{"compound": "BaLaScHfO₆", "space_group": "R3", "method": "OFR2", "volume [Å³/atom]": 14.9}
{"compound": "NbAgCo3Ni", "space_group": "R3m", "system": "+1.5% biaxial strain in the (0001) plane", "method": "CHGNet 0.3.0 (machine-learned potential)", "energy relative to the unstrained cell [meV/atom]": 4.386, "mean in-plane stress, positive in tension [GPa]": 3.277}
{"compound": "CaLa₂InN", "space_group": "P4/mmm", "method": "DFT-PBEsol", "lowest optical phonon at the zone centre (negative if imaginary) [cm⁻¹]": 40.94, "resistivity from phonons at 300 K (in the basal plane) [μΩ cm]": 79.64, "resistivity from phonons at 300 K (along c) [μΩ cm]": 75.64, "electron-phonon coupling constant λ": 0.335, "electrons' mean free path at 300 K [nm]": 4.443}
{"compound": "Cs₄AuI₂Cl", "space_group": "P2/m", "method": "DFT (r2SCAN)", "mean electronic relative permittivity": 2.784, "long-wavelength refractive index (mean over directions)": 1.668}
{"compound": "ordered BaMgTe₁.₅Se₀.₅", "space_group": "Pm", "method": "SevenNet-l3i5 (machine-learned potential)", "shear modulus (Hill average) [GPa]": 13.08, "Young's modulus (Hill average) [GPa]": 35.18, "highest zone-centre vibration of the computed cell [cm⁻¹]": 203.2, "energy of mixing from BaMgTe2 and BaMgSe2 in the R3m structure [meV/atom]": 5.788, "Poisson's ratio (Hill average)": 0.345, "longitudinal speed of sound in a polycrystal [km/s]": 3.342}
{"compound": "Ti₃Pt", "space_group": "Pm3̄n", "method": "SevenNet-0 (machine-learned potential)", "lowest optical phonon at the zone centre (negative if imaginary) [cm⁻¹]": 70.81}
{"compound": "HgZn₂Te₃", "space_group": "P3m1", "method": "r2SCAN+D4", "calculated smallest direct gap [eV]": 0.641}
{"compound": "wurtzite indium monophosphide", "system": "uniaxially strained by +0.5% along [11̄00]", "measured": "InP (P63mc): band gap 1.42 eV (nanostructure, 300 K, photoluminescence)", "method": "DFT-PBEsol", "calculated smallest direct gap [eV]": 0.603}
{"compound": "ordered VSe₁.₅Te₀.₅", "space_group": "P6̄m2", "system": "constrained to the Mo₂Se₃Te lattice", "method": "HSE06+D3(BJ)", "calculated band gap [eV]": 0.00}
{"compound": "Ba₂Sr₃Pd", "space_group": "Immm", "system": "-1.6% biaxial strain parallel to (001)", "method": "DFT (r2SCAN)", "calculated band gap [eV]": 0.00}
{"compound": "GeSi₈C", "space_group": "R3m", "system": "+1.5% biaxial strain parallel to (101̄0)", "method": "DFT-PBEsol", "volume [Å³/atom]": 18.6}
{"compound": "LiVPtZn", "space_group": "F-43m", "method": "PET-OMat-S (machine-learned potential)", "remark": "without LO-TO splitting", "highest zone-center phonon [cm-1]": 422}
{"compound": "Li₂CdSiSe₃Te", "space_group": "Cm", "method": "DFT-PBEsol", "volume [Å³/atom]": 24.8}
{"compound": "Hf₂W₃Mn", "space_group": "R3̄m", "method": "hybrid DFT (HSE06)", "calculated band gap [eV]": 0.00}
{"compound": "Ga₃AlN₃Sb", "space_group": "Cm", "system": "-1.2% biaxial strain parallel to (001)", "method": "r2SCAN+D4", "volume [Å³/atom]": 14.2}
{"compound": "Cu2In", "space_group": "R3m", "measured": "Cu2In (η, P63/mmc): formation enthalpy -24 kJ/mol", "method": "DFT-PBEsol", "formation energy [eV/atom]": 0.23}
{"compound": "In3GaSe4", "space_group": "R3m", "method": "MACE-MPA-0+D3(BJ) (machine-learned potential)", "formation energy [eV/atom]": -0.51}
{"compound": "WTi₂VC₄", "space_group": "Pmm2", "method": "hybrid DFT (HSE06)", "calculated band gap [eV]": 0.00}
{"compound": "PdPt₃As₈", "space_group": "R3̄", "method": "PET-OMAD-S (machine-learned potential)", "bulk modulus [GPa]": 136}
{"compound": "BaRh₂Sn", "space_group": "R3̄m", "system": "uniaxially strained by -0.75% along [0001]", "method": "DFT (r2SCAN)", "density of states within about 0.2 eV of the Fermi level [states/eV per atom]": 0.668, "mean Fermi velocity [10⁵ m/s]": 4.565, "energy relative to the unstrained cell [meV/atom]": 0.411, "uniaxial stress, positive in tension [GPa]": -0.639}
{"compound": "Pb₂Zn₃Se₃Te₂", "space_group": "R3m", "method": "vdW-DF-cx", "electron effective mass [m_e]": 0.55}
{"compound": "CdZn3Se3Te", "space_group": "Cm", "method": "MACE-MPA-0 (machine-learned potential)", "formation energy [eV/atom]": -0.60}
{"compound": "Hf2Mo", "space_group": "Cmcm", "system": "+2% uniaxial strain along [010], other dimensions held", "method": "WC", "density of states within about 0.2 eV of the Fermi level [states/eV per atom]": 1.167}
{"compound": "Sn2ZrS2Se4", "space_group": "P-3m1", "system": "on the lattice of Sn2TiS2Se4", "method": "hybrid DFT (HSE06)", "calculated smallest direct gap [eV]": 1.434}
{"compound": "Ca₆ZrSe₂S₆", "space_group": "Fm3̄m", "method": "hybrid DFT (HSE06)", "remark": "without LO-TO splitting", "highest zone-center phonon [cm-1]": 304}
{"compound": "BaAuO2", "space_group": "P63/mmc", "method": "MACE-MPA-0 (machine-learned potential)", "shear modulus (Hill average) [GPa]": 12.77, "Young's modulus (Hill average) [GPa]": 34.71, "elastic constant C11 [GPa]": 56.84, "elastic constant C12 [GPa]": 24.51, "elastic constant C13 [GPa]": 31.52, "elastic constant C33 [GPa]": 96.32}
{"compound": "BeAl2SiN4", "space_group": "I-42m", "method": "DFT (r2SCAN)", "electron effective mass [m_e]": 0.37}
{"compound": "Ta₂Ti₃Ge", "space_group": "R3̄m", "method": "PBEsol+DMFT", "largest lasting moment of a d shell in the paramagnet [μB]": 0.242, "largest instantaneous moment of a d shell [μB]": 1.654, "mass enhancement of the quasiparticles": 1.170}
{"compound": "Ni₃Ag", "space_group": "C2/m", "method": "DFT (LDA)", "calculated band gap [eV]": 0.00}
{"compound": "TaMoAs₂", "space_group": "Imm2", "method": "DFT (r2SCAN)", "electron-phonon coupling constant λ": 0.303, "electrons' mean free path at 300 K [nm]": 7.935}
{"compound": "Y₄PNS₂", "space_group": "P2/m", "method": "rev-vdW-DF2", "volume [Å³/atom]": 19.7}
{"compound": "BaNiSn₂", "space_group": "R3̄m", "system": "constrained to the BaPdSn₂ lattice", "method": "DFT-PBEsol", "resistivity times mean free path, ρλ (in the basal plane) [10⁻¹⁶ Ω m²]": 18.44, "resistivity times mean free path, ρλ (along c) [10⁻¹⁶ Ω m²]": 37.65}